DFT results

Calculations on Ti2Ga (P63/mmc, No. 194) ((0001) biaxial strain, ε = -1.5%) with LDA yield a volume of 14.7 Å³/atom. In the lab, unstrained Ti2Ga (P63/mmc) shows a volume of 16.15 Å³/atom (diffraction). With PBEsol, we obtain for Re (Fm-3m) a volume of 14.6 Å³/atom. In the lab, Re (P63/mmc) shows a volume of 14.71 Å³/atom (diffraction). Calculations on B4 magnesium monoxide with rigid-ion Morse (force field) yield a volume of 12.1 Å³/atom. Experimentally, MgO (Fm-3m) has a volume of 9.34 Å³/atom (300 K, diffraction). Calculations on fluorite-type lutetium dihydride with PBE yield a volume of 10.5 Å³/atom. In the lab, it shows a volume of 10.62 Å³/atom (diffraction). With r2SCAN, we obtain for Ba2BeN2 (I4/mmm) a volume of 20.4 Å³/atom. Calculations on delafossite copper aluminum dioxide (R-3m, No. 166) (external pressure of 8 GPa) with PET-OMAD-S (machine-learned potential) yield a volume of 9.5 Å³/atom. As measured, CuAlO2 (R-3m) at ambient pressure has a volume of 10.04 Å³/atom (diffraction). Calculations on AlB2-type ScB2 (P6/mmm) (at 10 GPa) with LDA yield a volume of 9.2 Å³/atom. In the lab, ScB2 (P6/mmm) at ambient pressure shows a volume of 10.08 Å³/atom (diffraction). Calculations on AuCu3-type ScPd3 with r2SCAN yield a volume of 15.7 Å³/atom. In the lab, it shows a volume of 15.50 Å³/atom (diffraction).